Simulation summary

BaZnF4 (Cmc21, orthorhombic)
functional: revTPSS
volume per atom: 15.2 Å3/atom
experiment: volume 14.79 Å³/atom (50 K, diffraction)

alpha-Zn3P2
functional: GGA-PBE
volume per atom: 18.9 Å3/atom
experiment: volume 18.59 Å³/atom (diffraction)

α-As2Te3
functional: vdW-DF3-opt2
volume per atom: 28.5 Å3/atom
experiment: volume 28.35 Å³/atom (300 K, diffraction)

spinel Co3S4
functional: BLYP
volume per atom: 15.8 Å3/atom
experiment: volume 14.91 Å³/atom (diffraction)

PtSe2 (P-3m1, trigonal)
functional: r2SCAN-L
volume per atom: 23.3 Å3/atom
experiment: volume 20.18 Å³/atom (diffraction)

rutile FeF2 (P42/mnm, tetragonal)
functional: GGA-PBEsol
volume per atom: 11.5 Å3/atom
experiment: volume 12.16 Å³/atom (diffraction)

NbSe3 (P21/m, monoclinic)
functional: r2SCAN0
volume per atom: 22.4 Å3/atom
experiment: volume 21.39 Å³/atom (diffraction)

rhombohedral LaAlO3 (R-3c, rhombohedral)
functional: B3LYP
volume per atom: 11.2 Å3/atom
experiment: volume 11.05 Å³/atom (diffraction)

BiVO2(SeO3)2 (P21/c)
functional: revTPSS
volume per atom: 14.0 Å3/atom
experiment: volume 13.71 Å³/atom (293 K, diffraction)

SbF3 (Ama2, orthorhombic)
functional: PET-MAD (a learned potential that was trained on r2SCAN), at its own relaxed structure and not DFT's
volume per atom: 16.0 Å3/atom
experiment: volume 16.76 Å³/atom (diffraction)

La2ZrS5 (Pnma)
functional: r²SCAN
volume per atom: 22.2 Å3/atom
experiment: volume 21.71 Å³/atom (100 K, diffraction)

EuOs4Sb12 (Im-3, cubic)
functional: HSE
volume per atom: 23.8 Å3/atom